{"formula": "In₂B₃As₂Sb₃", "sg": "Cm", "xc": "DFT-PBEsol", "density of states within about 0.2 eV of the Fermi energy [states/eV per atom]": 0.364}
{"formula": "ScAlO₃", "sg": "C2/c", "xc": "rigid-ion Morse (force field)", "remark": "without LO-TO splitting", "maximum zone-center phonon frequency (no LO-TO splitting) [cm^-1]": 871}
{"formula": "InGaSbAs", "sg": "R3m", "xc": "PET-OMat-S (machine-learned potential)", "volume [Å^3/atom]": 30.0}
{"formula": "GaAlN2", "sg": "P3m1", "xc": "DFT-r2SCAN", "density [g/cm3]": 4.749, "average nearest-neighbor distance ⟨d_NN⟩ [angstrom]": 1.909, "lattice parameter a [angstrom]": 3.135, "cell parameter along the c axis [angstrom]": 15.37, "average nearest-neighbor distance at the 4-coordinate N site [angstrom]": 1.920}
{"formula": "ordered Ga₀.₅Al₀.₅Sb", "sg": "P4̄m2", "case": "under 1 GPa", "xc": "PET-OMAD-S (machine-learned potential)", "lowest zone-center optical phonon frequency (negative if imaginary) [cm^-1]": 58.94}
{"formula": "NbW₃Se₈", "sg": "P6̄m2", "xc": "r2SCAN+rVV10", "computed band gap [eV]": 0.00}
{"formula": "CoCu", "sg": "P6̄m2", "xc": "SevenNet-l3i5 (machine-learned potential)", "lowest zone-center optical phonon frequency (negative if imaginary) [cm^-1]": 125.4}
{"formula": "Ag₂CuSn", "sg": "Pmm2", "xc": "DFT-PBE", "density of states within about 0.2 eV of the Fermi energy [states/eV per atom]": 0.287}
{"formula": "BiAsN₂F₂", "sg": "C2/c", "case": "+3% [001]/[010] shear strain", "xc": "PBE+D3(BJ)", "remark": "doubtful: the k-points may have missed a band edge, or a crossing of bands", "hole effective mass (harmonic mean over directions) [m_0]": 0.699}
{"formula": "Cs₄ZnCl₆", "sg": "Im3̄m", "case": "+1.5% [001] uniaxial strain", "xc": "DFT-PBEsol", "density [g/cm3]": 3.032, "average nearest-neighbor distance ⟨d_NN⟩ [angstrom]": 2.821, "min. Cs–1NN distance [angstrom]": 3.377, "longest center-to-vertex distance in the Cs coordination polyhedron [angstrom]": 3.410, "avg. transverse strain ε_T [%]": -0.417}
{"formula": "RuCoAl", "sg": "I4mm", "xc": "PET-OMat-S (machine-learned potential)", "G_H [GPa]": 91.83, "VRH-averaged elastic modulus E [GPa]": 235.4, "elastic tensor component C11 [GPa]": 252.9, "elastic tensor component C12 [GPa]": 127.0, "elastic tensor component C13 [GPa]": 154.5, "elastic tensor component C33 [GPa]": 238.7}
{"formula": "ScInO₃", "sg": "R3c", "xc": "CHGNet 0.3.0 (machine-learned potential)", "volume [Å^3/atom]": 12.6}
{"formula": "BiFeO3", "sg": "P4mm", "xc": "AM05", "maximum atom-resolved spin moment [μB]": 3.384, "measured": "BiFeO3 (R3c): ordered moment = 3.8 μB (for Fe, approximate)"}
{"formula": "GeSi₂N₄", "sg": "P2₁/m", "xc": "HSE06@PBE", "computed E_g (direct) [eV]": 5.558}
{"formula": "SrSnSe₃", "sg": "P6₃/mmc", "case": "at the lattice parameters of SrSnS₃", "xc": "HSE03", "computed band gap [eV]": 0.00}
{"formula": "Pb3Cd2Se5", "sg": "C2/m", "case": "+2% biaxial strain in the (001) plane, other dimensions held", "xc": "DFT-r2SCAN", "strain energy [meV atom⁻¹]": 7.924, "average in-plane normal stress (+ tensile, − compressive) [GPa]": 2.391}
{"formula": "NbMoAs₂", "sg": "P6̄m2", "case": "+3.6% [11̄00]/[112̄0] shear strain", "xc": "PBE+SOC", "density of states within about 0.2 eV of the Fermi energy [states/eV per atom]": 0.708}
{"formula": "TaNbAsP", "sg": "Pmm2", "case": "+0.8% [010] uniaxial strain", "xc": "DFT-PBEsol", "lattice parameter a [angstrom]": 3.344, "lattice parameter b [angstrom]": 3.424, "cell parameter along the c axis [angstrom]": 11.42, "density [g/cm3]": 9.646, "average nearest-neighbor distance ⟨d_NN⟩ [angstrom]": 2.541, "min. P–1NN distance [angstrom]": 2.510}
{"formula": "CaF2-type PtAl₂", "case": "-2% (001) biaxial strain", "xc": "PET-OMAD-S (machine-learned potential)", "lowest zone-center optical phonon frequency (negative if imaginary) [cm^-1]": 245.2}
{"formula": "β-SrBr₂", "xc": "DFT-r2SCAN", "volume [Å^3/atom]": 33.9, "measured": "SrBr2 (P4/n): volume = 32.22 Å³/atom (diffraction)"}
{"formula": "Pb₂TiRuO₆", "sg": "I4/m", "xc": "DFT-PBE", "density [g/cm3]": 8.727, "average nearest-neighbor distance ⟨d_NN⟩ [angstrom]": 2.126, "lattice parameter a [angstrom]": 5.608, "cell parameter along the c axis [angstrom]": 7.979, "average nearest-neighbor distance at the 12-coordinate Pb site [angstrom]": 2.812}
{"formula": "Cs₃AgO", "sg": "P6₃/mmc", "xc": "DFT-PBEsol", "elastic tensor component C33 [GPa]": 26.45, "elastic tensor component C44 [GPa]": 1.65, "isotropic Poisson ratio (VRH)": 0.285, "aggregate compressional wave velocity V_P [km s⁻¹]": 1.715, "polycrystalline shear wave velocity [km s⁻¹]": 0.941, "Debye temperature from elastic constants [K]": 92.43}
{"formula": "K2WO4", "sg": "C2/m", "case": "at 3 GPa", "xc": "DFT-PBE", "hole effective mass (harmonic mean over directions) [m_0]": 2.873}
{"formula": "CuY₂SnS₆", "sg": "P6̄m2", "xc": "DFT-PBE", "volume [Å^3/atom]": 23.9}